Simulation summary

Sc2Ge2Te5 [P3m1] (P3m1 order with 29% unlike pairs) was studied in rev-vdW-DF2, where its enthalpy of formation equals -0.7 eV per atom.
Within PBE+U, MnCrF5 [C2/c] is found to have an enthalpy of formation of -3.0 eV per atom.
Within LDA, KCrAs [P4/nmm] is found to have a DOS near E_F (about ±0.2 eV) of 0.831 states/eV per atom and a max. atomic spin moment m_s of 2.230 Bohr magnetons.
TiMoRu2 [P4/mmm] was studied in r²SCAN, where its DOS near E_F (about ±0.2 eV) equals 0.718 states/eV per atom and its avg. Fermi velocity v_F equals 4.519 10⁵ m/s.
Within r2SCAN+D3(BJ)-ATM, PtS2 [P-3m1] (remark: doubtful: it relaxed to a cell whose proportions differ from the given one's by over 8%) is found to have a min. optical phonon freq. at Γ (imag. as negative) of 305.0 cm^-1.
Within LDA, Al3B3N4Sb2 [P3m1] is found to have a calculated bandgap energy of 0.0 eV.
Within PET-MAD-S 1.6+D3(BJ) (machine-learned potential), BeHg3Zn2Te6 [Cm] is found to have a polycrystalline shear modulus in the Voigt-Reuss-Hill approximation of 17.76 GPa, a Hill-averaged Young's modulus of 47.19 GPa, a Poisson's ratio (Hill) of 0.328, an aggregate compressional wave velocity V_P of 3.176 km s⁻¹, a polycrystalline shear wave velocity of 1.606 km s⁻¹ and an elastic-constant Debye temperature T_D of 172.0 K.
Cd2PI [R-3m] was studied in MACE-MPA-0 (machine-learned potential), where its enthalpy of formation equals -0.2 eV per atom.
Within PBEsol, GeSiCSn [Pmm2] (at 4.5 GPa) is found to have an average volume per atom of 17 A^3/atom.
Experimentally, NiTi (P21/m) has a band gap of 0 eV (martensite, metallic, no gap). Within rev-vdW-DF2, NiTi [P21/m] is found to have a calculated bandgap energy of 0.0 eV.
Within PBE, ZrCr3N4 [Cmmm] (at 9 GPa) is found to have a calculated bandgap energy of 0.0 eV.
Within PBEsol, SnSeN2S [I-4m2] (-1% uniaxial strain along [110]) is found to have a cell parameter a of 3.547 angstrom, a lattice parameter c of 12.21 angstrom, a mass per unit volume of 5.572 g/cm³, an average nearest-neighbour interatomic distance of 2.102 angstrom, a minimum first-shell distance around S of 2.489 angstrom and a largest S–ligand distance in the first coordination shell of 2.526 angstrom.
ordered W0.5Mo0.5Co3 [P-6m2] was studied in AM05, where its DOS near E_F (about ±0.2 eV) equals 0.827 states/eV per atom, its near-E_F spin polarization equals -3.79 % and its max. atomic spin moment m_s equals 0.316 Bohr magnetons.
Pb2ZrTiO6 [P4/mmm] was studied in revPBE, where its average volume per atom equals 14 A^3/atom.
Within PBE, ordered Mg0.75Zn0.25O [R3m] (+1% biaxial strain in the (0001) plane) is found to have a calculated bandgap energy of 2.3 eV.
LiZnCoF6 [P42nm] was studied in r²SCAN, where its calculated k-mesh bandgap (can be wider than the actual bandgap, values under 0.1 eV given as 0) equals 1.07 eV.
Tl2CdSnTe4 [I-42m] was studied in PBE (remark: without LO-TO splitting), where its highest-frequency Γ mode without LO–TO splitting equals 178 cm^-1.
Within PET-MAD-S 1.6 (machine-learned potential), rutile SnO2 (-1.6% biaxial strain in the (001) plane) is found to have a strain-induced change in total energy of 6.360 meV per atom and an average in-plane stress (tensile positive) of -5.393 GPa.
MnPtNi6 [P4/mmm] (+2% uniaxial strain along [110]) was studied in PBEsol, where its DOS near E_F (about ±0.2 eV) equals 1.577 states/eV per atom, its near-E_F spin polarization equals -33.14 %, its max. atomic spin moment m_s equals 3.117 Bohr magnetons, its strain-induced change in total energy equals 3.420 meV per atom and its uniaxial normal stress (compression negative) equals 4.769 GPa.
Within PBEsol, C16 Zr2Rh (-0.75% biaxial strain in the (001) plane) is found to have a DOS near E_F (about ±0.2 eV) of 1.329 states/eV per atom, a strain-induced change in total energy of 1.439 meV per atom and an average in-plane stress (tensile positive) of -1.802 GPa.
ordered Hg0.5Zn0.5Se [P3m1] (P3m1 order with 25% unlike pairs) was studied in r²SCAN (remark: doubtful: the gap is so narrow that the bands may be crossed or inverted), where its calculated bandgap energy equals 0.1 eV.
In experiments on unstrained ZnS (zincblende, F-43m), the band gap is 3.54 eV (300 K, direct). Within PBEsol, sphalerite (ZnS) (+1.5% biaxial strain in the (110) plane) is found to have a calculated minimum direct energy gap of 1.907 eV.
In4Ga3As7 [R3m] was studied in PBEsol, where its average volume per atom equals 26 A^3/atom.
A sheet of ZrSnSe4 was studied in vdW-DF2 (remark: doubtful: it includes the strain energy of another functional's geometry), where its enthalpy of formation equals -0.6 eV per atom.
Within rev-vdW-DF2, ZnPbO2 [P4mm] (+2% uniaxial strain along [100], other dimensions held) is found to have a strain-induced change in total energy of 2.029 meV per atom and a uniaxial normal stress (compression negative) of 2.253 GPa.
Within r²SCAN, Co3ZnF8 [P2/m] (+3% uniaxial strain along [010]) is found to have a magnetic moment of 0.8 μB per atom.
SrZrRu6Si4 [P6/mmm] was studied in PBE, where its DOS near E_F (about ±0.4 eV) equals 0.838 states/eV per atom.
Within LDA, a two-dimensional crystal of GeYSbTe4 is found to have a calculated bandgap energy of 0.7 eV.
Experiment gives Si3N4 (P63/m) a volume of 10.39 Å³/atom (150 K, diffraction). Within PBE+D3(BJ), beta-Si3N4 is found to have an average volume per atom of 11 A^3/atom.
Experiment gives InGaZnO4 (R-3m) a band gap of 3.5 eV (single crystal). InGaZnO4 [R3m] was studied in HSEsol, where its calculated minimum direct energy gap equals 2.687 eV.
Ti5Se4 [I4/m] (+0.75% biaxial strain in the (001) plane) was studied in PBE, where its DOS near E_F (about ±0.2 eV) equals 0.774 states/eV per atom, its strain-induced change in total energy equals 1.179 meV per atom and its average in-plane stress (tensile positive) equals 1.235 GPa.
Within RPBE, AgPdCuBi [P3m1] is found to have a DOS near E_F (about ±0.2 eV) of 0.375 states/eV per atom and an avg. Fermi velocity v_F of 7.595 10⁵ m/s.